DFT results

We ran r²SCAN on the (110) surface of VPt4 (I4/m) (8.7 Å film) and found that its calculated bandgap is 0.00 eV.

We ran PBEsol on Ba2CdAsBi(110) (Cmc21) (t_film = 13.7 Å) and found that its calculated bandgap is 0.45 eV.

We ran SG4 on Fr2KI3 (P-3m1) and found that its calculated bandgap is 3.61 eV.

When a (100)-oriented slab of La2Pd2Ge (thickness ≈ 11 Å, indices referred to the ordered cell, Y substituted for the outermost La) is calculated with HSE06, the calculated bandgap is 0.00 eV.

We ran PBEsol on the (110) surface of NaBa2O6I (Fm-3m) (11.7 Å film) and found that its calculated bandgap is 2.18 eV.

When a (101)-oriented surface of rubidium hexabromotellurate(IV) (I4/m) (t_film = 6.2 Å) is calculated with HSE06, the calculated bandgap is 3.13 eV. Experimentally, bulk Rb2TeBr6 (Fm-3m) has an optical gap of 2.07 eV (powder, UV-visible absorption edge).

We ran rev-vdW-DF2 on the (110) surface of TiTaMoAl (P4mm) (6.9 Å film) and found that its calculated bandgap is 0.00 eV.

When Mg2Cd2S3Se (Cm) is calculated with HSE06, the calculated bandgap is 2.78 eV.

When a two-dimensional (2D) nanosheet of Hf3Ti2S4Se6 (Cm) (1 ML) is calculated with r2SCAN+D3(BJ), the calculated bandgap is 0.40 eV.

We ran mBEEF on YbHg3(10-10) (P63/mmc) (t_film = 11.2 Å) (remark: 4f levels left out) and found that its calculated bandgap is 0.00 eV.

When InSb3SeSTe4 (Pm) is calculated with rev-vdW-DF2 (remark: doubtful: the gap is so narrow that the bands may be crossed or inverted), the calculated bandgap is 0.05 eV.

We ran BEEF-vdW on GeCr2VSe2S4 (P1) and found that its calculated bandgap is 0.00 eV.

When Fr2Ni3Te4 (Fmmm) is calculated with BEEF-vdW, the calculated bandgap is 0.42 eV.

When La2FeAlO6(100) (I4/m) (t_film = 5.4 Å) is calculated with HISS (remark: not the ground state), the calculated bandgap is 4.36 eV.

When Zr3Rh2NiGa3 (P-62m) is calculated with LDA, the calculated bandgap is 0.00 eV.

When BaCu2Ga5(010) (Immm) (t_film = 14.2 Å) is calculated with HSE12s, the calculated bandgap is 0.00 eV.

We ran r2SCAN+rVV10 on HgZnTe2(010) (Pna21) (t_film = 8.9 Å) and found that its calculated bandgap is 1.73 eV.

When La2NiPdZn (Cm) is calculated with HSE12, the calculated bandgap is 0.00 eV.

When a two-dimensional (2D) nanosheet of SbS2 (C2/m) (1 ML) is calculated with HSE06+D3, the calculated bandgap is 2.14 eV.

When a (10-10) film of RhIn2 (about 13 Å thick, with Ga for the outermost In) is calculated with HSE06, the calculated bandgap is 0.00 eV.

When Ag2GeS2Te (Imm2) is calculated with SG4 (remark: doubtful: the gap is so narrow that the bands may be crossed or inverted), the calculated bandgap is 0.08 eV.

We ran r2SCAN+D3(BJ) on Ti3Se5Te (P31m) and found that its calculated bandgap is 0.00 eV.

When Ti2InN (R3m) is calculated with HISS, the calculated bandgap is 0.00 eV. When Ti2InN (Cr2AlC type, P63/mmc) is measured, the band gap is 0 eV (a metal, no gap).

We ran HSE06 on HfFeGe(001) (P4/nmm) (t_film = 6.2 Å) and found that its calculated bandgap is 0.80 eV.